First-principles data

formula, space group, system, method, result, expt.
RbF, Fm-3m, on the lattice of CsF, PBE, Poisson's ratio (Hill average) 0.184; longitudinal speed of sound in a polycrystal 2.408 km/s; transverse speed of sound in a polycrystal 1.498 km/s; elastic Debye temperature 160.7 K, "unstrained RbF (NaCl structure, Fm-3m): Debye temperature = 212 K (298 K, from elastic constants); unstrained RbF (rock salt, Fm-3m): Poisson's ratio = 0.299 (295 K, Hill average of single-crystal constants, ultrasonic pulse), longitudinal speed of sound = 3.42 km/s (polycrystal), transverse speed of sound = 1.828 km/s (295 K, Hill average of single-crystal constants, ultrasonic pulse)"
BaAl2, Fd-3m, on the lattice of CaAl2, PBEsol+D3(BJ), Poisson's ratio (Hill average) 0.248; longitudinal speed of sound in a polycrystal 5.691 km/s; transverse speed of sound in a polycrystal 3.296 km/s; elastic Debye temperature 401.1 K, -
cubic perovskite CsSnF3, -, -, PBEsol, Poisson's ratio (Hill average) 0.332; longitudinal speed of sound in a polycrystal 3.791 km/s; transverse speed of sound in a polycrystal 1.901 km/s; elastic Debye temperature 230.2 K, -
TiC, Fm-3m, on the lattice of VC, r2SCAN, Poisson's ratio (Hill average) 0.248; longitudinal speed of sound in a polycrystal 11.76 km/s; transverse speed of sound in a polycrystal 6.806 km/s; elastic Debye temperature 1084 K, "unstrained TiC (Fm-3m): longitudinal speed of sound = 10.03 km/s (298 K), transverse speed of sound = 6.1 km/s (ceramic, 96% dense, pulse-echo ultrasonic), Debye temperature = 940 K (from elastic constants); unstrained TiC (NaCl type, Fm-3m): Poisson's ratio = 0.188 (ceramic, 296 K, hot pressed, porosity below 2%)"
NaCl-type YSb, -, on the lattice of YBi, PBE, Poisson's ratio (Hill average) 0.226; longitudinal speed of sound in a polycrystal 4.002 km/s; transverse speed of sound in a polycrystal 2.382 km/s; elastic Debye temperature 248.2 K, -
ε-FeSi, P2_13, -, PBE, Poisson's ratio (Hill average) 0.238; longitudinal speed of sound in a polycrystal 7.996 km/s; transverse speed of sound in a polycrystal 4.686 km/s; elastic Debye temperature 695.5 K, "Debye temperature = 680 K (B20, from elastic constants)"
SrSe, Fm-3m, on the lattice of SrTe, PBEsol, Poisson's ratio (Hill average) 0.127; longitudinal speed of sound in a polycrystal 3.275 km/s; transverse speed of sound in a polycrystal 2.141 km/s; elastic Debye temperature 211.2 K, -
RbAlO2, Fd-3m, -, WC, Poisson's ratio (Hill average) 0.312; longitudinal speed of sound in a polycrystal 6.375 km/s; transverse speed of sound in a polycrystal 3.329 km/s; elastic Debye temperature 437.0 K, -
Al3RhN, Pm-3m, on the lattice of Fe3RhN, LDA, Poisson's ratio (Hill average) 0.366; longitudinal speed of sound in a polycrystal 8.547 km/s; transverse speed of sound in a polycrystal 3.923 km/s; elastic Debye temperature 608.0 K, -
cubic RbCdCl3, Pm-3m, on the lattice of CsCdCl3, PBEsol+D3, Poisson's ratio (Hill average) 0.296; longitudinal speed of sound in a polycrystal 4.094 km/s; transverse speed of sound in a polycrystal 2.204 km/s; elastic Debye temperature 241.1 K, -
Hf3SnO8, P-43m, -, PBE, Poisson's ratio (Hill average) 0.414; longitudinal speed of sound in a polycrystal 5.338 km/s; transverse speed of sound in a polycrystal 2.046 km/s; elastic Debye temperature 308.5 K, -
cubic PbZrO3, -, -, PBEsol, Poisson's ratio (Hill average) 0.291; longitudinal speed of sound in a polycrystal 5.880 km/s; transverse speed of sound in a polycrystal 3.190 km/s; elastic Debye temperature 437.3 K, -
Y3PbC, Pm-3m, -, LDA, Poisson's ratio (Hill average) 0.203; longitudinal speed of sound in a polycrystal 4.983 km/s; transverse speed of sound in a polycrystal 3.042 km/s; elastic Debye temperature 355.4 K, -
tausonite (SrTiO3), -, -, LDA, Poisson's ratio (Hill average) 0.242; longitudinal speed of sound in a polycrystal 8.334 km/s; transverse speed of sound in a polycrystal 4.864 km/s; elastic Debye temperature 711.1 K, "Poisson's ratio = 0.23, longitudinal speed of sound = 8.03 km/s (perovskite, isotropic aggregate), transverse speed of sound = 4.78 km/s (perovskite structure, polycrystal), Debye temperature = 689.6 K (perovskite, 298 K, from elastic constants, from room-temperature elastic constants)"
Na3AsS4, P-43m, -, PBEsol, Poisson's ratio (Hill average) 0.344, -
WV2, Fd-3m, on the lattice of TaV2, r2SCAN, Poisson's ratio (Hill average) 0.304; longitudinal speed of sound in a polycrystal 5.417 km/s; transverse speed of sound in a polycrystal 2.876 km/s; elastic Debye temperature 388.8 K, -
Heusler Ru2TiSn, Fm-3m, on the lattice of Ru2FeSn, PBEsol, Poisson's ratio (Hill average) 0.291; longitudinal speed of sound in a polycrystal 6.492 km/s; transverse speed of sound in a polycrystal 3.526 km/s; elastic Debye temperature 479.9 K, -
zinc-blende BP, F-43m, -, LDA, Poisson's ratio (Hill average) 0.137; Vickers hardness (empirical estimate) 24.42 GPa; longitudinal speed of sound in a polycrystal 11.31 km/s; transverse speed of sound in a polycrystal 7.335 km/s; elastic Debye temperature 1060 K, "Poisson's ratio = 0.19, microindentation hardness = 37 GPa (sphalerite, low-temperature form), Debye temperature = 985 K"
B3 MgTe, -, -, PBE, Poisson's ratio (Hill average) 0.337; longitudinal speed of sound in a polycrystal 3.725 km/s; transverse speed of sound in a polycrystal 1.848 km/s; elastic Debye temperature 189.8 K, -
pyrite-type HAlO2, -, -, PBEsol, Poisson's ratio (Hill average) 0.224; longitudinal speed of sound in a polycrystal 10.68 km/s; transverse speed of sound in a polycrystal 6.368 km/s; elastic Debye temperature 1110 K, "HAlO2 (Pmn21): longitudinal speed of sound = 10.04 km/s (single crystal, 295 K, Brillouin scattering), transverse speed of sound = 6.41 km/s (single crystal, 295 K, Brillouin scattering)"
cubic BaTiO3, Pm-3m, started as Pmmm, MACE-MPA-0 (machine-learned potential), Poisson's ratio (Hill average) 0.247; longitudinal speed of sound in a polycrystal 7.268 km/s; transverse speed of sound in a polycrystal 4.212 km/s; elastic Debye temperature 590.3 K, "BaTiO3 (P4mm): Poisson's ratio = 0.31 (polycrystal), longitudinal speed of sound = 5.65 km/s (293 K, sample density 5.5 g/cm3), transverse speed of sound = 3.16 km/s (ceramic, poled, 90° cut to poling axis)"
rock-salt ScN, -, -, PBE, Poisson's ratio (Hill average) 0.189; longitudinal speed of sound in a polycrystal 9.815 km/s; transverse speed of sound in a polycrystal 6.080 km/s; elastic Debye temperature 884.9 K, Debye temperature = 721 K
Mg3GaN, Pm-3m, -, PBEsol, Poisson's ratio (Hill average) 0.215; longitudinal speed of sound in a polycrystal 6.682 km/s; transverse speed of sound in a polycrystal 4.026 km/s; elastic Debye temperature 532.3 K, -
B3 MgO, -, on the lattice of ZnO, PBEsol+U, Poisson's ratio (Hill average) 0.332; longitudinal speed of sound in a polycrystal 8.038 km/s; transverse speed of sound in a polycrystal 4.032 km/s; elastic Debye temperature 589.0 K, "unstrained MgO (Fm-3m): longitudinal speed of sound = 9.71 km/s (298 K); unstrained MgO (periclase, Fm-3m): transverse speed of sound = 6.041 km/s (single crystal, 298 K, isotropic average from single-crystal data), Debye temperature = 946 K (single crystal); unstrained MgO (rock salt, Fm-3m): Poisson's ratio = 0.184 (293 K, Hill average of single-crystal constants, resonance)"
cubic GeTiO3, -, -, PBE, Poisson's ratio (Hill average) 0.301; longitudinal speed of sound in a polycrystal 7.818 km/s; transverse speed of sound in a polycrystal 4.175 km/s; elastic Debye temperature 612.3 K, -
cubic PbTiO3, Pm-3m, -, LDA, Poisson's ratio (Hill average) 0.281; longitudinal speed of sound in a polycrystal 6.351 km/s; transverse speed of sound in a polycrystal 3.505 km/s; elastic Debye temperature 511.3 K, "PbTiO3 (tetragonal perovskite, P4mm): Poisson's ratio = 0.2; PbTiO3 (P4mm): Debye temperature = 337 K (polycrystal, calorimetric, specific heat)"
rock-salt ZrC, Fm-3m, -, SCAN, Poisson's ratio (Hill average) 0.203; longitudinal speed of sound in a polycrystal 8.367 km/s; transverse speed of sound in a polycrystal 5.109 km/s; elastic Debye temperature 713.8 K, "Poisson's ratio = 0.19 (cubic), longitudinal speed of sound = 8.24 km/s (298 K), Debye temperature = 617 K (NaCl type, 298 K, diffraction, X-ray Debye-Waller factors)"
CsCl-type RuSi, Pm-3m, -, PBEsol, Poisson's ratio (Hill average) 0.311; longitudinal speed of sound in a polycrystal 7.110 km/s; transverse speed of sound in a polycrystal 3.723 km/s; elastic Debye temperature 536.7 K, -
InAlO3, Pm-3m, -, PBE, Poisson's ratio (Hill average) 0.302; longitudinal speed of sound in a polycrystal 6.814 km/s; transverse speed of sound in a polycrystal 3.627 km/s; elastic Debye temperature 555.1 K, -
ScNiP, F-43m, -, r2SCAN, Poisson's ratio (Hill average) 0.266; longitudinal speed of sound in a polycrystal 7.021 km/s; transverse speed of sound in a polycrystal 3.965 km/s; elastic Debye temperature 531.5 K, -
zinc-blende AlSb, -, -, PBEsol, Poisson's ratio (Hill average) 0.270; Vickers hardness (empirical estimate) 4.459 GPa; longitudinal speed of sound in a polycrystal 4.738 km/s; transverse speed of sound in a polycrystal 2.661 km/s; elastic Debye temperature 284.9 K, "Poisson's ratio = 0.268 (isotropic average of measured elastic constants), Knoop hardness = 4 GPa, longitudinal speed of sound = 4.85 km/s (298 K), transverse speed of sound = 2.84 km/s, Debye temperature = 295.4 K (zincblende, from elastic constants, referred to 0 K)"
SiC, F-43m, on the lattice of GeC, r2SCAN, Poisson's ratio (Hill average) 0.031; longitudinal speed of sound in a polycrystal 11.04 km/s; transverse speed of sound in a polycrystal 7.685 km/s; elastic Debye temperature 1088 K, "SiC (3C, F-43m): Poisson's ratio = 0.17 (298 K, isotropic aggregate average from single-crystal elastic constants); unstrained SiC (3C, F-43m): Debye temperature = 1200 K (300 K); unstrained SiC (cubic, F-43m): longitudinal speed of sound = 11.2 km/s; unstrained SiC (phase not stated): transverse speed of sound = 7.27 km/s (approximate)"